Calculated properties

When Li4PCl in R-3m, #166 (biaxial ε∥ = -1%, (0001) plane) is calculated with revPBE+D3(BJ) (remark: doubtful), the hole mass (harmonic mean over directions) is 0.524 m_e.

When anhydrite (calcium sulfate) ((001) plane strained biaxially by -2.4%, remaining dimensions unchanged) is calculated with r²SCAN, the hole mass (harmonic mean over directions) is 3.101 m_e, the energy relative to the unstrained cell is 10.42 meV/atom and the mean in-plane stress, positive in tension is -5.300 GPa.

When orthorhombic zinc germanium nitride in Pna21, #33 (biaxial ε∥ = -3%, (001) plane) is calculated with GGA-PBEsol, the hole mass (harmonic mean over directions) is 0.492 m_e and the mean in-plane stress, positive in tension is -13.21 GPa.

We ran GGA-PBEsol on Zr5SnN8 in R-3m, #166 and found that its hole mass (harmonic mean over directions) is 0.593 m_e.

When cubic CsPbBr3 in Pm-3m (+4.5% shear strain between [110] and [001]) is calculated with PBEsol+D3(BJ), the hole mass (harmonic mean over directions) is 0.146 m_e. Experiment gives unstrained CsPbBr3 (Pnma) a hole mass of 0.26 m_e (angle-resolved photoelectron spectroscopy).

When Pb5Se2Te3 in C2/m, #12 is calculated with GGA-PBEsol (remark: doubtful), the hole mass (harmonic mean over directions) is 0.104 m_e.

When ScInCu2O4 in P2/m, #10 is calculated with GGA-PBEsol (remark: doubtful), the hole mass (harmonic mean over directions) is 3.522 m_e.

When ZnCa2N2 in I4/mmm, #139 (biaxial ε∥ = +1.6%, (001) plane) is calculated with GGA-PBE, the hole mass (harmonic mean over directions) is 0.802 m_e, the energy relative to the unstrained cell is 3.548 meV/atom and the mean in-plane stress, positive in tension is 2.354 GPa.

We ran DFT-LDA on ottemannite tin sesquisulfide ((010) plane strained biaxially by +3%, remaining dimensions unchanged) and found that its hole mass (harmonic mean over directions) is 0.837 m_e, its energy relative to the unstrained cell is 7.946 meV/atom and its mean in-plane stress, positive in tension is 1.698 GPa.

We ran GGA-PBEsol on AlScN2 in P3m1, #156 (-3.6% strain along the [11-20] axis, no transverse cell relaxation) and found that its hole mass (harmonic mean over directions) is 3.893 m_e, its energy relative to the unstrained cell is 14.42 meV/atom and its uniaxial stress, positive in tension is -10.59 GPa.

We ran GGA-PBE on ZrSiC2 in P3m1 (P3m1 order with 38% unlike pairs) and found that its hole mass (harmonic mean over directions) is 1.950 m_e and its energy relative to the P63mc order is -30.19 meV/atom.

We ran DFT-LDA on Sn2F3I in Cmcm, #63 (+0.5% uniaxial strain parallel to [100]) and found that its hole mass (harmonic mean over directions) is 0.555 m_e, its energy relative to the unstrained cell is 0.131 meV/atom and its uniaxial stress, positive in tension is 0.401 GPa.

When In5Al2PAs6 in Imm2 (-1% biaxial strain in the (001) plane) is calculated with GGA-PBE, the hole mass (harmonic mean over directions) is 0.072 m_e.

When ZnV2O6 (zinc metavanadate) in C2, #5 ((001) plane strained biaxially by +2.25%, remaining dimensions unchanged) is calculated with GGA-PBE, the hole mass (harmonic mean over directions) is 2.430 m_e.

When SnSi5Ge6 in C2, #5 (+3% strain along the [010] axis, no transverse cell relaxation) is calculated with GGA-PBE (remark: doubtful: the gap is so narrow that the bands may be inverted), the hole mass (harmonic mean over directions) is 0.071 m_e.

We ran rev-vdW-DF2 on ScGe2SbTe5 in P3m1 (-0.75% biaxial strain in the (0001) plane) and found that its hole mass (harmonic mean over directions) is 0.136 m_e, its energy relative to the unstrained cell is 0.901 meV/atom and its mean in-plane stress, positive in tension is -0.634 GPa.